PBE predicts that Nb4B3C2 [Cmcm] has a bulk modulus of 284 GPa.
r2SCAN gives Pt3Ru [Pm-3m, no. 221] a density of 18.93 g/cm³, a cohesive energy of 5.80 eV/atom and a states at Fermi level of 0.959 per eV per atom.
r2SCAN predicts that As2S [I212121, no. 24] has a formation energy of 0.0 eV/atom.
r2SCAN predicts that Cr3GaZn2Se8 [R-3m, no. 166] has a magnetisation μ0M in r2SCAN of 0.00 T.
r2SCAN+rVV10 predicts that K2MoO2S2 [C2/c] has a net magnetic moment of 0.0 μB/atom.
r2SCAN+U predicts that monoclinic double perovskite FeMnLa2O6 has a largest atomic moment of 3.91 μB, a magnetisation of 0.00 T and a lead of parallel spins over the best other order of -84 meV per magnetic atom.
PBEsol+DMFT at 600 K with a fixed double counting, paramagnetic gives VSnCuS4 [Imma, no. 74] (double counting: fixed, kelvin: 600) a paramagnet's gap by DMFT of 0.0 eV, a paramagnet's largest lasting local moment along one axis by DMFT of 2.1 μB and a largest instantaneous local moment along one axis by DMFT of 2.46 μB.
PBE gives Pt3Ti [P63/mmc, no. 194] a volume of 15 Å³/atom. Experiment gives Pt3Ti (P-3m1) a volume of 14.61 Å³/atom (diffraction).
r2SCAN gives Th(SeO3)(SeO4) [P21/c] (no spin) a formation energy of -1.8 eV/atom.
r2SCAN gives PdSr2O3 [Immm, no. 71] a volume of 15 Å³/atom. Experiment gives it a volume of 15.05 Å³/atom (diffraction).
r2SCAN gives VLi3S4 [I-42m, no. 121] a volume of 20 Å³/atom.
r2SCAN+U predicts that VNiLa2O6 [P-1, no. 2] has a calculated least direct gap of 1.32 eV.